First-principles data

## rock-salt HgO (space group Fm-3m)
rev-vdW-DF2 results
near-Fermi-level density of states (DOS, window half-width ≈ 0.2 eV): 0.405 states/eV per atom
mean Fermi velocity ⟨vF⟩: 3.033 10⁵ m/s

## MgSc2HfO6 (space group R3)
r2SCAN meta-GGA results
volume per atom: 11.6 Å³ per atom

## Ga5N4As (space group I-4m2)
PET-OMAD-S (machine-learned potential) results
heat of formation: -0.39 eV per atom

## L12 ZrRh3 (space group Pm-3m), under biaxial strain of +1.2% in the (111) plane
r2SCAN meta-GGA results
remark: without LO-TO splitting
maximum zone-center phonon frequency (no LO-TO splitting): 206 1/cm

## ordered Sc0.5Al0.5N (space group I41/amd), under biaxial strain of -0.75% in the (001) plane
PBE0 results
calculated minimum direct band gap: 2.914 eV

## Zr2Ir3Al2 (space group R-3m)
mBEEF results
heat of formation: -0.90 eV per atom

## L12 PtNi3, under biaxial strain of +2% in the (110) plane
PET-OMat-S (machine-learned potential) results
volume per atom: 12.4 Å³ per atom

## cubic GaP
AFQMC results
volume per atom: 20.1 Å³ per atom
observed: volume = 20.24 Å³/atom (diffraction)

## Zr2AlC MAX phase
r2SCAN meta-GGA results
heat of formation: -0.78 eV per atom

## InGa4Al2P7 (space group R3m)
r2SCAN meta-GGA results
volume per atom: 21.1 Å³ per atom

## TaVCSi (space group P-3m1)
rVV10 results
heat of formation: -0.43 eV per atom

## CoAl2Si (space group P63/mmc)
SevenNet-l3i5 (machine-learned potential) results
heat of formation: -0.49 eV per atom

## LaPd2In (space group R-3m)
optB88-vdW results
lowest zone-centre optic mode frequency (negative when imaginary): 73.06 1/cm

## Mg4Sb2O (space group I4/mmm)
GGA-PBEsol results
heat of formation: -1.02 eV per atom

## CaCu2SiSe4 (space group I-42m), in the CaCu2SiS4 lattice
GGA-PBEsol results
remark: without LO-TO splitting
maximum zone-center phonon frequency (no LO-TO splitting): 487 1/cm

## As2SSe2 (space group C2/m)
vdW-DF2 results
lowest zone-centre optic mode frequency (negative when imaginary): -30.37 1/cm